First-principles data

KAg$_{3}$CdC$_{6}$N$_{6}$ in #149 / HSE06 / a 7.190 Å / c 8.233 Å / theoretical density 2.844 g/cm3 / ⟨d$_{NN}$⟩ 1.495 Å
corundum-type Mg$_{4}$Ta$_{2}$O$_{9}$ in #165, at 12 GPa / HSE06 / a 5.053 Å / c 13.69 Å / theoretical density 6.616 g/cm3 / ⟨d$_{NN}$⟩ 1.932 Å / distance from oxygen to the closest atom in its first coordination shell 1.883 Å / longest center-to-vertex distance in the O coordination polyhedron 2.136 Å [experiment: Mg4Ta2O9 (P-3c1) at ambient pressure: a = 5.163, c = 14.035 Å (single crystal, single-crystal X-ray diffraction)]
Bi$_{2}$TeO$_{6}$ in #64, -1% uniaxial strain along [010] / r2SCAN / a 5.390 Å / unit cell dimension b 16.48 Å / c 5.403 Å / theoretical density 8.880 g/cm3 / ⟨d$_{NN}$⟩ 2.059 Å / distance from tellurium to the closest atom in its first coordination shell 1.866 Å
NbMoTi$_{2}$O$_{8}$ in #21 / r2SCAN / a 5.494 Å / unit cell dimension b 9.792 Å / c 5.497 Å / theoretical density 4.633 g/cm3 / ⟨d$_{NN}$⟩ 1.968 Å / distance from niobium to the closest atom in its first coordination shell 1.951 Å
C$_{7}$H$_{9}$NO$_{2}$S in #1, at 3 GPa / HSE06+D3 / a 4.772 Å / unit cell dimension b 7.938 Å / c 9.421 Å / theoretical density 1.710 g/cm3 / ⟨d$_{NN}$⟩ 1.155 Å / distance from oxygen to the closest atom in its first coordination shell 1.426 Å [experiment: C7H9NO2S (P1): a = 5.156, b = 8.325, c = 9.858 Å (single crystal, 295 K, single-crystal X-ray diffraction, on the paper's own axes)]
SnS$_{2}$, 2D form / r2SCAN / a 3.670 Å / ⟨d$_{NN}$⟩ 2.574 Å / z$_{max}$ − z$_{min}$ of the atomic positions 2.925 Å / distance from sulfur to the closest atom in its first coordination shell 2.574 Å / longest center-to-vertex distance in the S coordination polyhedron 2.574 Å
Hf$_{4}$Ru$_{3}$Co in #47, -0.5% biaxial strain in the (001) plane / PBEsol / a 3.171 Å / unit cell dimension b 4.479 Å / c 9.030 Å / theoretical density 13.94 g/cm3 / ⟨d$_{NN}$⟩ 2.736 Å / distance from cobalt to the closest atom in its first coordination shell 2.724 Å
C10H8I2N2Pt in C2/c, at 4 GPa / r2SCAN+D3(BJ) / a 16.35 Å / unit cell dimension b 9.453 Å / c 6.713 Å / theoretical density 4.063 g/cm3 / ⟨d$_{NN}$⟩ 1.298 Å / distance from nitrogen to the closest atom in its first coordination shell 1.338 Å
MgZrPt$_{4}$Ga$_{2}$ in #38, +1% biaxial strain in the (001) plane / r2SCAN / a 7.259 Å / unit cell dimension b 3.446 Å / c 10.61 Å / theoretical density 12.95 g/cm3 / ⟨d$_{NN}$⟩ 2.622 Å / distance from zirconium to the closest atom in its first coordination shell 2.872 Å
SbIn$_{3}$S$_{4}$Te$_{2}$ in #8 / HSE06 / a 13.15 Å / unit cell dimension b 7.623 Å / c 8.272 Å / theoretical density 4.254 g/cm3 / ⟨d$_{NN}$⟩ 2.535 Å / conventional unit cell angle β 126.9 °
Ag2GeS3 in Cc, +3% biaxial strain in the (001) plane / PBEsol / a 6.902 Å / unit cell dimension b 12.46 Å / c 6.500 Å / theoretical density 4.796 g/cm3 / ⟨d$_{NN}$⟩ 2.331 Å / distance from silver to the closest atom in its first coordination shell 2.494 Å [experiment: unstrained Ag2GeS3 (orthorhombic, Cmc21): density 4.828 g/cm³ (calculated from lattice parameters, X-ray)]
CH5NO2 in Pc, at 2 GPa / HSE06+D3 / a 3.521 Å / unit cell dimension b 4.543 Å / c 8.849 Å / theoretical density 1.480 g/cm3 / ⟨d$_{NN}$⟩ 1.097 Å / distance from carbon to the closest atom in its first coordination shell 1.102 Å [experiment: CH5NO2 (Pc): a = 3.775, b = 4.674, c = 9.095 Å (single crystal, 200 K, single-crystal X-ray diffraction, on the paper's own axes)]
V$_{6}$CrGe in #148 / r2SCAN / a 6.656 Å / c 8.155 Å / theoretical density 6.851 g/cm3 / ⟨d$_{NN}$⟩ 2.367 Å
AgCd$_{2}$GaS$_{4}$ in #121 / HSE06 / a 5.840 Å / c 11.10 Å / theoretical density 4.656 g/cm3 / ⟨d$_{NN}$⟩ 2.391 Å [experiment: AgCd2GaS4 (orthorhombic): density 4.726 g/cm³ (X-ray density from lattice parameters)]
SbBSe in #166, +1.5% biaxial strain in the (0001) plane / r2SCAN+rVV10 / a 3.531 Å / c 32.54 Å / theoretical density 6.000 g/cm3 / ⟨d$_{NN}$⟩ 2.490 Å / distance from selenium to the closest atom in its first coordination shell 2.713 Å / longest center-to-vertex distance in the Se coordination polyhedron 2.713 Å
W$_{6}$Mo$_{3}$Cr$_{3}$C$_{7}$N$_{5}$ in #1, -0.5% biaxial strain in the (001) plane / r2SCAN / a 4.900 Å / unit cell dimension b 4.900 Å / c 11.18 Å / theoretical density 12.15 g/cm3 / ⟨d$_{NN}$⟩ 2.108 Å / distance from tungsten to the closest atom in its first coordination shell 2.135 Å
Mn$_{8}$Sn in #139, +1% uniaxial strain along [001] / r2SCAN / a 7.589 Å / c 3.620 Å / theoretical density 8.890 g/cm3 / ⟨d$_{NN}$⟩ 2.315 Å / distance from manganese to the closest atom in its first coordination shell 2.270 Å / longest center-to-vertex distance in the Mn coordination polyhedron 2.826 Å
Fe$_{2}$CoPd in #65, +1% biaxial strain in the (001) plane / PBEsol / a 5.632 Å / unit cell dimension b 12.92 Å / c 2.691 Å / theoretical density 9.397 g/cm3 / ⟨d$_{NN}$⟩ 2.439 Å / distance from palladium to the closest atom in its first coordination shell 2.610 Å
NbRu$_{3}$ in #139 / r2SCAN / a 3.860 Å / c 7.834 Å / theoretical density 11.27 g/cm3 / ⟨d$_{NN}$⟩ 2.729 Å / distance from niobium to the closest atom in its first coordination shell 2.729 Å / longest center-to-vertex distance in the Nb coordination polyhedron 2.750 Å
Cs$_{2}$NaMnH$_{6}$ in #164, +3% biaxial strain in the (0001) plane / PBEsol / a 6.360 Å / c 5.609 Å / theoretical density 2.956 g/cm3 / ⟨d$_{NN}$⟩ 2.009 Å / distance from cesium to the closest atom in its first coordination shell 3.046 Å / longest center-to-vertex distance in the Cs coordination polyhedron 3.215 Å
Sc$_{4}$CuZnGa$_{2}$ in #166 / r2SCAN / a 4.691 Å / c 22.99 Å / theoretical density 5.096 g/cm3 / ⟨d$_{NN}$⟩ 2.847 Å
Si$_{4}$CSn$_{3}$ in #160, at 2 GPa / r2SCAN / a 3.972 Å / c 39.41 Å / theoretical density 4.445 g/cm3 / ⟨d$_{NN}$⟩ 2.356 Å / distance from tin to the closest atom in its first coordination shell 2.195 Å / longest center-to-vertex distance in the Sn coordination polyhedron 2.570 Å
Ti$_{4}$Ru$_{5}$Al in #123 / r2SCAN / a 3.059 Å / c 15.21 Å / theoretical density 8.442 g/cm3 / ⟨d$_{NN}$⟩ 2.623 Å / distance from ruthenium to the closest atom in its first coordination shell 2.600 Å / longest center-to-vertex distance in the Ru coordination polyhedron 2.695 Å
Nb3Mo2Cu2 in R3m, at 1.5 GPa / r2SCAN / a 2.773 Å / c 49.87 Å / theoretical density 8.964 g/cm3 / ⟨d$_{NN}$⟩ 2.695 Å / distance from copper to the closest atom in its first coordination shell 2.506 Å / longest center-to-vertex distance in the Cu coordination polyhedron 2.773 Å